Computed values

We ran DFT-PBEsol on cubic VFeCoGa in #216 (-0.8% axial strain in the [001] direction) and found that its magnetic moment is 0.24 μB/atom.
We ran AM05 on orthorhombic KAlTe2 in #66 and found that its hole mass (harmonic mean over directions) is 1.061 m_e.
When trigonal In3Al2BP6 in #156 (at 6 gigapascals) is calculated with GFN1-xTB (tight binding), the volume is 20.9 Å³/atom.
When monoclinic Na2CdCl4 in #12 is calculated with PBEsol+D3(BJ), the calculated band gap is 3.54 eV.
We ran MS-PBEl on Rb4HfSe4 in I-42m (remark: doubtful: it includes the strain energy of another functional's geometry) and found that its formation energy is -1.29 eV/atom.
When monoclinic La3B2C2N2 in #12 is calculated with HSE12, the calculated band gap is 0.00 eV.
We ran hybrid DFT (HSE06) on monoclinic pentavanadium octasulfide in #12 (ε_biax = +1% in the (100) plane) and found that its largest spin moment on one atom is 1.970 μB. In the lab, unstrained V5S8 (C2/m) shows an ordered moment of 1.5 μB (for V, neutron diffraction).
We ran DFT (r2SCAN) on Ta4MoSi3 in I4/mcm and found that its formation energy is -0.58 eV/atom.
We ran DFT-PBEsol on trigonal RuCoPbO6 in #149 (-2.25% axial strain in the [0001] direction) and found that its magnetic moment is 0.11 μB/atom.
We ran WC on hexagonal Zr3PtNiMnAl3 in #174 (remark: doubtful: it includes the strain energy of another functional's geometry) and found that its formation energy is -0.71 eV/atom.
When rhombohedral InAgS in #166 is calculated with DFT (r2SCAN), the density is 5.785 g/cm³, the mean distance to the nearest neighbour is 2.493 Å, the lattice constant a is 6.205 Å, the lattice constant c is 26.32 Å and the mean distance from the Ag site to its 2 nearest neighbours is 2.375 Å.
We ran PET-OMAD-S (machine-learned potential) on hexagonal TeSe in #194 and found that its volume is 25.3 Å³/atom.
When rhombohedral Sc3Hf2N4 in #166 (-1% axial strain in the [0001] direction) is calculated with hybrid DFT (HSE06), the calculated band gap is 0.00 eV.
When tetragonal MnFe2Pt2Pd in #123 is calculated with PET-OMat-S (machine-learned potential) (remark: without LO-TO splitting), the highest zone-center phonon is 236 cm-1.
We ran DFT (r2SCAN) on trigonal CoPdAu2In in #156 (+1% axial strain in the [0001] direction) and found that its volume is 18.3 Å³/atom.
When orthorhombic Hf2SnO in #43 (at 6 gigapascals) is calculated with DFT (r2SCAN), the calculated band gap is 0.00 eV.